Task: estimate the HSE06@PBE result for ferroelectric orthorhombic zirconia (+2% isotropic strain within the (100) plane).
Answer: calculated E_g 5.65 eV
In experiments on ZrO2 (phase not stated), the band gap is 5.8 eV (gate oxide).

Task: estimate the PET-OMat-S (machine-learned potential) result for orthorhombic MnFePdNi₉ (Amm2, orthorhombic) (remark: without LO-TO splitting).
Answer: highest Γ-point phonon frequency 278 1/cm

Q: What does rigid-ion Morse (force field) give for Ba4ZrTiSn2O12 (I4/mmm) (-1% biaxial strain in the (100) plane)?
A: The strain-induced change in total energy is 2.856 meV/atom and the ⟨σ_∥⟩ (tension positive) is -3.344 GPa.

Q: What does DFT (PBEsol) give for rhombohedral Ga₃AlO₆ (R3̄, rhombohedral)?
A: The relative energy vs. R3 ordering is 1.451 meV/atom.

Task: estimate the SevenNet-0 (machine-learned potential) result for HfTa2Nb2C5 (R3m).
Answer: elastic tensor component C44 179.0 GPa, Hill-averaged Poisson ratio 0.301, longitudinal acoustic velocity (polycrystalline average) 6.464 km s⁻¹, transverse wave speed c_T in a polycrystalline solid 3.452 km s⁻¹ and elastic Debye temperature θ_D 507.6 K

Q: What does DFT (PBE) give for monoclinic GaAlO₃?
A: The cell length a is 12.28 Å, the unit-cell parameter b is 3.026 Å, the c-axis lattice parameter is 5.765 Å, the D_calc is 4.611 g/cm3, the nearest-neighbor distance averaged over all atoms is 1.820 Å and the lattice angle β of the conventional cell is 103.3 deg.

Task: estimate the PBE+D3(BJ) result for zinc blende indium phosphide (F4̄3m, cubic) (+3% isotropic strain within the (001) plane) (remark: without LO-TO splitting).
Answer: highest Γ-point phonon frequency 288 1/cm
In experiments on unstrained InP (zinc blende (B3), F-43m), the highest zone-centre phonon is 306.9 cm⁻¹ (confocal micro-Raman).

Task: estimate the DFT-LDA result for a sheet of ZrTiSe4 (remark: doubtful: the k-mesh, or the interpolation on it, may be too coarse).
Answer: WF 5.46 eV

Q: What does DFT (PBE) give for HfO2 (P42/nmc)?
A: The D_calc is 10.32 g/cm3, the nearest-neighbor distance averaged over all atoms is 2.060 Å, the cell length a is 3.592 Å, the c-axis lattice parameter is 5.250 Å and the closest interatomic contact involving hafnium is 2.060 Å.
When HfO2 (tetragonal, P42/nmc) is measured, the density is 10 g/cm³ (high-temperature form).

Q: What does BLYP+D3 give for trigonal Ca₂BrI₃ (P3m1, trigonal)?
A: The electron band mass is 0.81 m_e.

Task: estimate the DFT (PBEsol) result for trigonal Li₃LaBi₂ (P3̄m1, trigonal) (-1% isotropic strain within the (0001) plane).
Answer: lowest optical-branch frequency at the BZ center (negative for an imaginary mode) 64.82 1/cm

Task: estimate the r2SCAN meta-GGA result for monoclinic BST50 (BaSrTi₂O₆) (Pm, monoclinic) (-1.2% isotropic strain within the (001) plane).
Answer: calculated smallest direct gap 3.090 eV
Experimentally, BaSrTi2O6 (alloy, Pm-3m) has a smallest direct gap of 3.96 eV (film, optical transmittance).